compound & symmetry & case & theory & volume [Å³/atom] & measured \\
\hline
2H delafossite CuGaO$_{2}$ & - & - & SevenNet-l3i5+D3(BJ) (machine-learned potential) & 11.1 & CuGaO2 (R-3m): volume = 11.32 Å³/atom (diffraction) \\
CdMnSe2 & Cm & -1.6% biaxial strain in the (010) plane & PET-OMat-S (machine-learned potential) & 27.4 & - \\
zincblende FeN & - & biaxial ε$_{∥}$ = +2.4%, (001) plane & GGA-PBE & 9.7 & unstrained FeN (F-43m): volume = 9.99 Å³/atom (diffraction) \\
ordered Mo$_{0.75}$W$_{0.25}$O$_{2}$ & No. 71 & external pressure of 20 GPa & GGA-PBEsol & 10.3 & - \\
NbMoC$_{2}$ & No. 25 & biaxial ε$_{∥}$ = +1%, (001) plane & CHGNet 0.3.0 (machine-learned potential) & 11.2 & - \\
ordered HfGe$_{0.5}$Si$_{0.5}$Te$_{4}$ & No. 47 & - & PET-OMAD-S (machine-learned potential) & 30.2 & - \\
PdCo5 & P-6m2 & - & GGA-PBE & 11.7 & - \\
RuVO$_{4}$ & No. 14 & biaxial ε$_{∥}$ = +1%, (001) plane & PET-OMAD-S (machine-learned potential) & 9.2 & - \\
V$_{3}$Ga$_{2}$N & No. 213 & - & GGA-PBEsol & 11.6 & - \\
ordered Cd$_{0.8}$Hg$_{0.2}$Se & No. 156 & P3m1 atomic arrangement with 10% mixed pairs & MACE-MPA-0+D3(BJ) (machine-learned potential) & 29.1 & - \\
NaCl-type SnS & - & - & r²SCAN & 24.5 & volume = 24.39 Å³/atom (diffraction) \\
Ta$_{3}$VSe$_{10}$ & No. 8 & biaxial ε$_{∥}$ = +1%, (001) plane & GGA-PBEsol & 28.4 & - \\
ordered HgS$_{0.5}$Se$_{0.5}$ & No. 156 & - & PET-OMat-S (machine-learned potential) & 28.9 & - \\
ordered Ge$_{0.375}$Si$_{0.625}$ & No. 35 & uniaxial strain ε = +1.6% along [010] & GFN1-xTB (tight binding) & 23.0 & - \\
GaBNAs & P-6m2 & at 1 GPa & PBE+D3(BJ) & 16.4 & - \\
Mn5Si3-type Zr$_{5}$Si$_{3}$ & - & - & LDA & 18.5 & volume = 18.71 Å³/atom (diffraction) \\